Computed values

Within SevenNet-l3i5 (machine-learned potential), NiAs-type zirconium monotelluride (space group P6<sub>3</sub>/mmc, No. 194) is found to have a mean atomic volume of 24.2 Å^3/atom. Experiment gives it a volume of 22.75 Å³/atom (diffraction).
Se8S (space group P1) was studied in PBE+D3(BJ), where its mean atomic volume equals 24.0 Å^3/atom.